Calculated properties

| compound | space group | case | measured | functional | remark | result |
|---|---|---|---|---|---|---|
| InGa₃Se₃S | P3m1 | - | - | DFT (LDA) | - | cell volume per atom 24.0 Å3/atom |
| LaYAl2O6 | R32 | at 8 GPa | - | MACE-MPA-0 (machine-learned potential) | - | cell volume per atom 10.4 Å3/atom |
| NbMo₂ | Fmmm | - | - | PET-MAD-S 1.6 (machine-learned potential) | - | cell volume per atom 16.4 Å3/atom |
| Rb₂SnCl₆ | Fm-3m | at 1 GPa | Rb2SnCl6 (Fm-3m) at ambient pressure: volume 28.94 Å³/atom (diffraction) | CHGNet 0.3.0 (machine-learned potential) | - | cell volume per atom 29.4 Å3/atom |
| AlSb | F-43m | +4.5% biaxial strain in the (111) plane, other dimensions held | - | DFT (PBEsol) | - | average nearest-neighbor distance 2.712 angstrom; min. Sb–1NN distance 2.712 angstrom; largest Sb–ligand distance in the first coordination shell 2.765 angstrom |
| RuCoPt₂Si₈ | P4mm | - | - | MACE-MPA-0 (machine-learned potential) | - | elastic tensor component C44 15.13 GPa |
| Ca₃ZrTi₂O₉ | P4/mmm | - | - | PBE0 | - | calculated band-gap energy 3.75 eV |
| δ-Al₃Ni₂ | P-3m1 | -0.8% uniaxial strain along [0001] | - | EAM (force field) | - | cell volume per atom 15.7 Å3/atom |
| TaNb₄VN₆ | P-6 | +1% uniaxial strain along [1-100] | - | DFT (r2SCAN) | - | unit-cell parameter a 5.213 angstrom; c lattice constant 5.723 angstrom; density ρ 8.537 g cm⁻³; average nearest-neighbor distance 2.073 angstrom; min. Nb–1NN distance 2.035 angstrom; largest Nb–ligand distance in the first coordination shell 2.154 angstrom |
| FeCo₂Ni | P4/mmm | - | - | DFT (r2SCAN) | - | total magnetic moment per atom 1.76 μB/atom |
| Mg₂AsI | R3m | +3% uniaxial strain along [11-20] | - | SCAN | - | strain-induced change in total energy 3.561 meV per atom; axial stress under uniaxial loading (tensile positive) 1.194 GPa |
| CuGaO₂ | P3m1 | - | CuGaO2 (phase not stated): optical gap 3.6 eV (direct absorption edge, at F and L points) | r²SCAN+D4 | - | calculated band-gap energy 0.00 eV |
| HfTiNb2N4 | Pmm2 | +1.5% biaxial strain in the (001) plane, other dimensions held | - | DFT (PBEsol) | - | average nearest-neighbor distance 2.180 angstrom; min. Nb–1NN distance 2.204 angstrom; largest Nb–ligand distance in the first coordination shell 2.271 angstrom |
| MgCdIn₄S₈ | F-43m | - | - | DFT (PBE) | doubtful | orientationally averaged effective hole mass (harmonic average) 1.167 mₑ |
| Ge₄Si | Imma | -1.5% biaxial strain in the (001) plane | - | DFT (PBEsol) | doubtful: the gap is so narrow that the bands may be inverted | orientationally averaged effective hole mass (harmonic average) 0.078 mₑ |
| SnSiC₂ | P3m1 | - | - | DFT (PBEsol) | - | cell volume per atom 13.0 Å3/atom |
| BaZrSi₃O₉ | P-6c2 | - | - | DFT (PBE) | - | cell volume per atom 14.7 Å3/atom |
| SrCaAl₄Si₄ | P2/m | - | - | MACE-MPA-0 (machine-learned potential) | - | bulk modulus B0 61 GPa |
| Pb₂FeTaO₆ | Fm-3m | +3% uniaxial strain along [111], other dimensions held | - | r²SCAN0 | not the ground state | calculated band-gap energy 4.11 eV |
| GaS | P6₃/mmc | started as NiAs type | - | DFT (LDA) | doubtful: it includes the strain energy of another functional's geometry | energy relative to the P63/mmc phase 236.3 meV per atom |
| MgZnSSe | P3m1 | - | - | DFT (PBE) | - | minimum optical phonon frequency ω_min at the Γ point (imaginary modes negative) 60.69 cm-1 |
| Sc5AlIn2N8 | P2 | - | - | SevenNet-0 (machine-learned potential) | - | cell volume per atom 11.5 Å3/atom |
| Ni₂Cu₂In₃Sn | Pmm2 | - | - | DFT (PBEsol) | doubtful: it includes the strain energy of another functional's geometry | formation energy -0.04 eV atom⁻¹ |
| Fe₂CoPtB₂ | Pma2 | - | - | r²SCAN+rVV10 | doubtful: it includes the strain energy of another functional's geometry | formation energy -0.16 eV atom⁻¹ |